DFT results

Compound & Space group & Method & Bulk elastic modulus [GPa] & observed \\
\hline
BeSiSb2 & I-42d & r2SCAN+rVV10 & 64 & - \\
K4Li2CaSiAs4 & I-42m & r²SCAN & 26 & - \\
Zr3O3N2 & P-1 & r²SCAN & 151 & - \\
Ir6BeGa4Al & P4mm & r²SCAN & 254 & - \\
ordered In0.5Ga0.5As & Pca21 & r2SCAN+rVV10 & 67 & - \\
CaIrO3 & P21/m & r²SCAN & 175 & CaIrO3 (Cmcm): bulk modulus 181 GPa (single crystal, single-crystal compression to 8 GPa) \\
RbZn13 & Fm-3c & r²SCAN & 75 & - \\
Lu2Hf3 & P2/m & r²SCAN & 76 & - \\
In2SiO5 & P-1 & r2SCAN+rVV10 & 135 & - \\
Ti22Ta2O49 & Pmm2 & r2SCAN+U & 200 & - \\
CoPdPt2 & R-3m & r²SCAN & 228 & - \\
NiSeO4 & Cmcm & r2SCAN+rVV10 & 91 & - \\